We ran r2SCAN+D3 on Ba₆Al₄B₁₄O₃₃ (P1̄) and found that its lattice constant a is 7.002 Å, its lattice parameter b is 13.858 Å, its cell length c is 14.710 Å, its unit-cell parameter α is 86.45 °, its unit cell parameter beta is 89.04 ° and its lattice angle γ is 83.32 °.

We ran r2SCAN meta-GGA on cubic tricobalt tetroxide and found that its lattice constant a is 8.051 Å. Experiment gives Co3O4 (Fd-3m) a = 8.066 Å (spinel).

When gallium phosphide is calculated with DFT-LDA, the lattice constant a is 5.391 Å. As measured, it has a = 5.451 Å (zincblende, 298 K).

We ran revPBE+D3 on L12 Pt₃Y (Pm3̄m) and found that its lattice constant a is 4.050 Å. Measurements on it find a = 4.069 Å (diffraction).

We ran SCAN on Sc₅Si₃ (P6₃/mcm) and found that its lattice constant a is 7.873 Å and its cell length c is 5.818 Å. Experimentally, it has a = 7.861, c = 5.812 Å (cell quoted from ICSD entry 23932).

We ran HSE06+D3 on PbFeO₄B (Pnma) and found that its lattice constant a is 7.026 Å, its lattice parameter b is 5.958 Å and its cell length c is 8.255 Å. Experiment gives it a = 7.009, b = 5.941, c = 8.334 Å (293 K, diffraction, on the paper's own axes).

When double perovskite strontium yttrium tantalate is calculated with r2SCAN0, the lattice constant a is 5.783 Å, the lattice parameter b is 5.855 Å, the cell length c is 10.027 Å and the unit cell parameter beta is 125.03 °.

When Zr₂Ba₃S₇ (P4₂/mnm) is calculated with vdW-DF3-opt2, the lattice constant a is 7.081 Å and the cell length c is 25.223 Å. Measurements on it find a = 7.056, c = 25.371 Å (153 K, diffraction).

We ran vdW-DF3-opt2 on D03 GaFe₃ and found that its lattice constant a is 5.706 Å. In experiments on it, a = 5.812 Å.

When double hexagonal close-packed lanthanum is calculated with RPBE, the lattice constant a is 3.832 Å and the cell length c is 12.306 Å. When La (P63/mmc) is measured, a = 3.774, c = 12.171 Å (α, hP4, 298 K).

We ran r2SCAN+D3 on Y2Mo4O15 (P21/c) (remark: D3 may have made this false) and found that its lattice constant a is 6.763 Å, its lattice parameter b is 9.588 Å, its cell length c is 10.507 Å and its unit cell parameter beta is 105.56 °. When it is measured, a = 6.811, b = 9.583, c = 10.512 Å (monoclinic, single crystal, 293 K, single-crystal X-ray diffraction, on the paper's own axes).

When Ti₂Na₂As₂O (I4/mmm) is calculated with AM05, the lattice constant a is 4.024 Å and the cell length c is 15.305 Å. Experiment gives it a = 4.07, c = 15.288 Å.